First-principles data

Q: What does r²SCAN give for SrAlPt2Ga4 (Amm2)?
A: The E_form is -0.55 eV/atom.

Task: estimate the MS2 result for cubic NiIrZrMg (F-43m) (remark: doubtful: it includes the strain energy of another functional's geometry).
Answer: E_form -0.48 eV/atom

Task: estimate the r²SCAN result for orthorhombic AuRuLa4 (Cmmm).
Answer: E_form -0.37 eV/atom

Task: estimate the r²SCAN result for monoclinic HgN2 (C2/m).
Answer: E_form 0.06 eV/atom

Task: estimate the RPA@r2SCAN result for tetragonal AlCuNi2 (P4/mmm).
Answer: E_form -0.35 eV/atom
Experiment gives AlCuNi2 (alloy, Pm-3m) a formation enthalpy of -155.6 kJ/mol, or -0.4032 eV/atom (high-temperature direct reaction calorimetry).

Task: estimate the AM05 result for orthorhombic Pd2ZrY (Amm2) (remark: doubtful: it includes the strain energy of another functional's geometry).
Answer: E_form -0.71 eV/atom

Task: estimate the r²SCAN result for HfZr2TiN4 (Pmm2).
Answer: E_form -1.90 eV/atom

Q: What does HSE06 give for tetragonal Au2Ta (I4/mmm)?
A: The E_form is 0.06 eV/atom.